Computed values

| crystal | space group | case | theory | remark | result | measured |
|---|---|---|---|---|---|---|
| OsMn$_2$C$_6$As$_6$ | #162 | - | revTPSS | doubtful: it includes the strain energy of another functional's geometry | formation energy per atom 1.23 eV atom⁻¹ | - |
| CsAgSi2 | P42/mmc | - | PBEsol | - | conduction-band effective mass 0.23 m₀ | - |
| Ga2PAs | P3m1 | +1% biaxial strain in the (0001) plane, other dimensions held | SevenNet-0 (machine-learned potential) | - | strain energy 2.086 meV per atom; mean in-plane stress σ$_∥$ (positive = tensile) 1.477 GPa | - |
| NbIrCuAl | F-43m | - | LDA | without LO-TO splitting | top zone-centre optical mode 288 1/cm | - |
| TiSc$_2$Te$_4$ | #65 | - | PBEsol | - | DOS within ~0.2 eV of E$_F$ 0.639 states/eV per atom; spin polarisation near the Fermi level 43.14 %; Hill-averaged shear modulus G$_H$ 31.99 GPa; E$_{VRH}$ 79.69 GPa; highest spin magnetic moment among all atomic sites 0.801 Bohr magnetons; ν$_{VRH}$ 0.245 | - |
| ScZrRhCu | F-43m | at 3 GPa | PET-OMAD-S (machine-learned potential) | without LO-TO splitting | top zone-centre optical mode 239 1/cm | - |
| SnWO$_4$ | #65 | - | MGGAC | - | DOS within ~0.4 eV of E$_F$ 0.453 states/eV per atom | - |
| Au$_5$RhCr$_2$ | #139 | - | r2SCAN+rVV10 | - | computed band-gap energy 0.00 eV | - |
| high-temperature tetragonal NbPO$_5$ | - | - | AK13 | - | computed band-gap energy 3.66 eV | - |
| Pt$_2$B | #194 | [0001]–[11$\bar{2}$0] shear strain: +2.25% | PBEsol | - | DOS within ~0.2 eV of E$_F$ 0.579 states/eV per atom; strain energy -0.070 meV per atom; stress in shear -0.017 GPa | - |
| HgCdSTe | #25 | - | HSE06 | - | S-wave velocity of the polycrystalline material 1.545 km/s; Debye temperature from elastic constants 166.0 K | - |
| Ga$_2$Sr$_3$O$_6$ | #139 | - | r2SCANh | - | computed minimum direct band gap 3.367 eV | - |
| NiMoTi$_2$ | #123 | - | PBEsol+DMFT | - | max. long-lived d moment (PM state) 0.108 Bohr magnetons; highest instantaneous on-site magnetic moment of the d electrons 1.738 Bohr magnetons; mass enhancement m*/m 1.181 | - |
| In$_2$LiKSe$_4$ | #82 | - | PBEsol | doubtful: two programs disagree under PBEsol | harmonic average of the effective mass of holes over crystal directions 0.853 m₀ | - |
| Ta4AuC2As | P-6m2 | - | PBEsol | - | bulk modulus B 235 GPa | - |
| BiTi$_2$SbAs$_2$ | #8 | - | HISS | - | computed band-gap energy 0.00 eV | - |
| L10 NiPd | P4/mmm | - | HSE06 | - | computed band-gap energy 0.00 eV | - |
| NbTa$_3$C$_2$N$_2$ | #25 | - | PET-OMat-S (machine-learned potential) | - | bulk modulus B 304 GPa | - |
| Sn$_3$CSi$_2$ | #44 | - | r2SCAN+rVV10 | - | volume per atom 23.6 Å³ per atom | - |
| VNbN$_2$ | #174 | - | vdW-DF2 | - | DOS within ~0.4 eV of E$_F$ 0.233 states/eV per atom | - |
| Al$_2$NiPtIr$_2$ | #99 | lattice fixed to that of Co$_2$PtNiAl$_2$ | HSE06 | - | lowest zone-centre optic mode frequency (negative when imaginary) 102.6 1/cm | - |
| Cd$_3$HgSTe$_3$ | #156 | - | MS-B86bl | - | volume per atom 33.1 Å³ per atom | - |
| In$_4$BP$_4$As | #119 | P = 1 GPa | HSE06 | - | computed band-gap energy 0.75 eV | - |
| Bi$_2$O$_2$Te | #139 | - | PBEsol | - | lowest zone-centre optic mode frequency (negative when imaginary) 53.67 1/cm | - |
| Pd$_3$NiO$_4$ | #69 | - | r2SCAN | - | mass density 7.762 g/cc; average nearest-neighbor distance 1.942 angstrom; unit-cell parameter a 5.865 angstrom; lattice constant b 6.124 angstrom; unit-cell parameter c 10.53 angstrom; average distance from Pd to its 4 nearest neighbors 2.031 angstrom | - |
| InNb$_3$ | #123 | - | PBEsol | - | volume per atom 18.3 Å³ per atom | InNb3 (Pm-3n): volume = 18.64 Å³/atom (diffraction) |
| gamma-PbCsI$_3$ | #62 | biaxial ε$_∥$ = +0.5%, (001) plane | r2SCAN | - | lowest zone-centre optic mode frequency (negative when imaginary) 16.55 1/cm | - |
| Na2TiF6 | P-62m | - | BLYP | - | computed minimum direct band gap 3.641 eV | - |
| TaNi5 | P-62m | -1.5% uniaxial strain along [0001] | r2SCAN+SOC | - | volume per atom 11.4 Å³ per atom | - |
| GaSbS$_2$ | #13 | - | LDA | - | DOS within ~0.4 eV of E$_F$ 0.131 states/eV per atom; maximum zone-centre vibrational frequency of the computational cell 353.0 1/cm | - |
| tI16-B$_2$CO | - | P = 10 GPa | DD-RSH-CAM | - | computed band-gap energy 5.09 eV | - |
| Ag$_3$Rb$_2$FrP$_2$ | #166 | - | PBEsol | - | conduction-band effective mass 0.29 m₀ | - |